{"compound": "Be2(BO3)F", "space_group": "R32", "method": "r2SCAN+rVV10", "cell volume per atom [Å3/atom]": 10.1, "observed": "Be2(BO3)F (C2/c): volume 10.13 Å³/atom (diffraction)"}
{"compound": "NaPb2BiTe4", "space_group": "P1", "method": "r2SCAN+rVV10", "calculated smallest direct gap [eV]": 0.93}
{"compound": "Ge7Sb2Se10", "space_group": "R-3m", "method": "r2SCAN+rVV10", "formation enthalpy [eV per atom]": -0.23}
{"compound": "KN3 (potassium azide)", "space_group": "P4/mmm", "method": "DD-RSH-CAM", "calculated DD-RSH-CAM minimum direct gap minus fundamental gap [eV]": 0.00}
{"compound": "NdB6 (neodymium hexaboride)", "space_group": "Pm-3m", "method": "r²SCAN", "remark": "4f moments left out", "net magnetization [μ_B/atom]": 0.00}
{"compound": "wolframite-type GaTaO4", "space_group": "P2/c", "system": "temperature: 300, grain: 20", "method": "r²SCAN", "4ph scattering rate Γ_4ph normalised by the total rate for heat-carrying modes at 300 K (BTE with r2SCAN force constants) [%]": 3, "MFP below which phonons contribute 50% of κ_lat at 300 K (r²SCAN, BTE) [nm]": 38.9}
{"compound": "TiTaN3", "space_group": "R3c", "method": "r²SCAN", "electronic contribution to the dielectric constant from r2SCAN": 13.30}
{"compound": "NaBaC8", "space_group": "Pmmm", "method": "r2SCAN+rVV10", "formation enthalpy [eV per atom]": -0.01}
{"compound": "LiYCu4Te4", "space_group": "P2/m", "method": "r2SCAN+rVV10", "largest principal effective mass of holes [m_e]": 1.51, "separation ΔE between the top valence band and the next lower band at the hole band edge [eV]": 0.12, "closest approach in energy of the next band to the lowest conduction band in the vicinity of the CBM [eV]": 1.08, "minimum splitting between the top two valence bands near the VBM [eV]": 0.05, "limited density-of-states mass m_de for electrons [m_e]": 0.53}
{"compound": "LuSbO4", "space_group": "P2/c", "method": "DD-r2SCANH with spin-orbit coupling", "difference between the lowest direct and fundamental band gaps (E_dir − E_g) in DD-r2SCANH [eV]": 0.06}
{"compound": "ThTc2Si2", "space_group": "I4/mmm", "method": "r²SCAN", "r2SCAN logarithmically averaged phonon energy ħω_log [meV]": 12.7, "intrinsic London penetration depth [nm]": 58, "clean-limit coherence length (r2SCAN) [nm]": 65, "Fermi-surface variation of the superconducting energy gap Δ calculated with r2SCAN [%]": 69, "λ⟨ω²⟩ (r2SCAN) [meV²]": 273}
{"compound": "Th5IrTe4", "space_group": "C2/m", "method": "r2SCAN+rVV10", "volumetric mass density [g/cc]": 10.06, "E_coh [eV per atom]": 6.18, "DOS at E_F [per eV per atom]": 0.80}
{"compound": "CaSn3", "space_group": "Pm-3m", "method": "GGA-PBEsol", "phonon-limited electrical resistivity at 300 K in the lowest-resistivity direction [μΩ·cm]": 17.37, "ratio of the resistivity along the least conductive direction to that along the most conductive": 1.00, "Ziman resistivity ρ_e-ph at T = 77 K [μΩ·cm]": 3.63, "temperature coefficient of the phonon-limited resistivity at 300 K [% per K]": 0.344, "Drude transport lifetime τ_tr at T = 300 K [fs]": 11.2, "DFT-PBEsol intraband plasma frequency [eV]": 5.01}
{"compound": "NeP2", "space_group": "P63/mmc", "method": "HSE", "calculated smallest direct gap [eV]": 2.88}
{"compound": "AuAlTe2", "space_group": "Pmc2_1", "method": "a learned potential, on a structure that the potential relaxed and DFT didn't", "mean atomic volume of the structure optimised with a machine-learned potential and not with DFT [Å3/atom]": 28.90, "E_f (MLIP energy and geometry, not DFT-relaxed) [eV per atom]": -0.301, "MLP-predicted formation energy with respect to competing phases for a structure relaxed by the MLP only, without DFT [meV/atom]": 61}
{"compound": "Ba2LuTaO6 (barium lutetium tantalate)", "space_group": "Fm-3m", "method": "G0W0@r2SCAN", "lowest direct r2SCAN+G0W0 bandgap [eV]": 5.53, "lowest direct bandgap relative to the fundamental bandgap (one-shot GW from r2SCAN) [eV]": 0.03}